Computed values

Formula & Space group & Functional & Remark & V/N [Å³ per atom] & lab value \\
\hline
InGa$_{2}$Al$_{2}$Sb$_{5}$ & Cm & PBE & - & 31 & - \\
A15 Nb$_{3}$Pb & Pm$\bar{3}$n & r²SCAN & - & 19 & volume 18.30 Å³/atom (diffraction) \\
Sn$_{2}$WCrS$_{8}$ & Pmm2 & rev-vdW-DF2 & - & 20 & - \\
SnSi$_{7}$Ge$_{3}$C$_{5}$ & Cm & LDA & - & 14 & - \\
Cs$_{3}$RbBr$_{2}$I$_{2}$ & R$\bar{3}$m & PET-MAD-S 1.6 (machine-learned potential) & - & 51 & - \\
iron & Fm$\bar{3}$m & LDA & doubtful & 10 & volume 11.58 Å³/atom (diffraction) \\
HfTi$_{2}$N$_{3}$ & Immm & PET-OMAD-S (machine-learned potential) & - & 10 & - \\
tetragonal perovskite lead titanate & - & PET-OMAD-S (machine-learned potential) & doubtful: it relaxed to a cell whose proportions differ from the given one's by over 8% & 13 & volume 12.68 Å³/atom (298 K, diffraction) \\
In$_{6}$TeSe$_{2}$S$_{3}$ & Cm & MACE-MPA-0+D3(BJ) (machine-learned potential) & - & 29 & - \\
Zn$_{4}$TeSe$_{2}$S & P$\bar{4}$2m & PET-OMAD-S (machine-learned potential) & - & 23 & - \\
GeS2 & P42/nmc & PBE+D3(BJ) & - & 22 & GeS2 (I-42d): volume 22.88 Å³/atom (diffraction) \\
InGaSeTe & P3m1 & LDA & - & 29 & - \\
monoclinic indium gallium aluminum oxide (InGaAl2O6) & Cm, #8 & r²SCAN & - & 11 & - \\
WRuO$_{4}$ & P$\bar{4}$2$_{1}$m & r²SCAN & - & 11 & - \\
In$_{6}$PNAs$_{2}$Sb$_{2}$ & Cm & vdW-DF & - & 30 & - \\
wurtzite AlAs & P63mc & GFN1-xTB (tight binding) & - & 22 & AlAs (F-43m): volume 22.67 Å³/atom (diffraction) \\